{"compound": "beta-indium monoselenide", "system": "nanosheet, 1 ML", "method": "optB86b-vdW", "electron affinity (EA) [eV]": 4.54, "experimental value": "InSe (layered, R3m): electron affinity = 4.45 eV (few layers)"}